* rhombohedral In2CdSiO6 in R3, No. 146, under biaxial strain of +1.5% in the (0001) plane: DFT (r2SCAN) lattice constant a 5.387 Å, lattice constant c 13.90 Å, density 6.648 g/cm³, mean distance to the nearest neighbour 1.925 Å, shortest distance from O to its first shell of neighbours 1.812 Å, longest distance from O to its first shell of neighbours 1.850 Å
* orthorhombic Cu2AgPS4 in Pmn2_1, No. 31: DFT (r2SCAN) lattice constant a 7.634 Å, lattice constant b 6.267 Å, lattice constant c 6.175 Å, density 4.430 g/cm³, mean distance to the nearest neighbour 2.183 Å, shortest distance from Cu to its first shell of neighbours 2.281 Å; vs measured: a = 7.632, b = 6.292, c = 6.176 Å (single crystal, 293 K, single-crystal X-ray diffraction, on the paper's own axes)
* hexagonal Al2CuAgO4 in P-6m2, No. 187: DFT (r2SCAN) lattice constant a 2.863 Å, lattice constant c 11.78 Å, density 5.747 g/cm³, mean distance to the nearest neighbour 1.918 Å, shortest distance from O to its first shell of neighbours 1.865 Å, longest distance from O to its first shell of neighbours 2.111 Å
* cubic In2NiPd in Fm-3m, No. 225: DFT (r2SCAN) lattice constant a 6.399 Å, density 10.01 g/cm³, mean distance to the nearest neighbour 2.771 Å